Computed values

tetragonal MgZnF$_{4}$ (#113); PBE (remark: doubtful); hole effective mass m$_{h}$* harmonically averaged over directions: 5.002 m_e
tetragonal Y$_{2}$VPO$_{8}$ (#119); SevenNet-l3i5 (machine-learned potential); bulk modulus B$_{0}$: 128 GPa
Mo3Se2STe3, sheet; MACE-MPA-0 (machine-learned potential); mixing enthalpy ΔH$_{mix}$ with respect to MoSTe and MoSeTe in the same 2D structure: 4.287 meV atom⁻¹
trigonal In$_{5}$AlN$_{6}$ (#156), neutral N$_{\mathrm{i}}$ defect, 36-atom cell; LAK (remark: doubtful: the moment doesn't fit the electron count, so bands are partly filled on this k-mesh); calculated largest gap near E$_{F}$: 0.287 eV; calculated E$_{LUMO}$ − E$_{HOMO}$: 0.000 eV
WMoSe4 (P-6m2), neutral Mo-on-Se antisite (next to 3 W), 24-atom cell; HSE06; calculated largest gap near E$_{F}$: 0.745 eV; calculated E$_{LUMO}$ − E$_{HOMO}$: 0.745 eV; total spin magnetic moment of the cell: 2 μB; largest local spin magnetic moment μ$_{spin}$: 1.916 μB [experiment: Mo0.5W0.5Se2 (monolayer, P63/mmc): optical gap 1.65 eV (monolayer, 12 K, photoluminescence)]
rhombohedral Na$_{2}$ClBr (#166), (11$\bar{2}$0) surface, 10.4 Å film; HSE03; calculated VBM–CBM gap: 4.8 eV
L12 LaSn$_{3}$, (111) surface, 10.9 Å film; PW91 (remark: doubtful); density of states within about 0.2 eV of the Fermi energy: 0.687 states/eV per atom
orthorhombic CoAgGe$_{2}$ (#26); LDA (VWN); density of states within about 0.4 eV of the Fermi energy: 0.456 states/eV per atom
trigonal Ga$_{2}$TeSe (#156), neutral Ga$_{\mathrm{Te}}$ defect (site 1 of 2), 32-atom cell; revPBE+D3(BJ) (remark: doubtful: the moment doesn't fit the electron count, so bands are partly filled on this k-mesh); total spin magnetic moment of the cell: 0.556 μB; largest local spin magnetic moment μ$_{spin}$: 0.184 μB
rhombohedral In$_{2}$SbBi (#160), (11$\bar{2}$0) surface, 7.2 Å film; HSE06; valence band maximum below the vacuum level: 4.7 eV
2H-PbI$_{2}$ (#164), isolated sheet, 4 layers; RPBE; valence band maximum below the vacuum level: 6.1 eV
HfSnO4 (Cmmm), (010) surface, 10.2 Å film; PBEsol; valence band maximum below the vacuum level: 7.0 eV
monoclinic Sn$_{3}$SiGe$_{4}$ (#8), Bi$_{\mathrm{Sn}}$ defect (site 1 of 3), 1 in 12; PBE; a: 15.78 Å; b-axis length: 4.319 Å; lattice parameter c: 7.458 Å; ⟨d⟩ from the doped site to its 4 NNs: 2.826 Å; change in cell volume per atom: 0.996 %
diamond-cubic Ge (#227), (111) surface, 16.6 Å film, hydrogen-capped; PBEsol (remark: doubtful: it includes the strain energy of another functional's geometry); surface energy referenced to the bulk and molecular H$_{2}$: 0.264 J m⁻²
Hf$_{2}$ZrSe$_{3}$Te$_{3}$, As$_{\mathrm{Te}}$ defect (site 1 of 3) in a sheet, 16.7% As; r²SCAN; density of states within about 0.4 eV of the Fermi energy: 0.154 states/eV per atom
monoclinic Ti$_{4}$MoN$_{5}$ (#12), (100) surface, 8.6 Å film; PET-MAD-S 1.6 (machine-learned potential); surface energy per unit area: 2.9 J m⁻²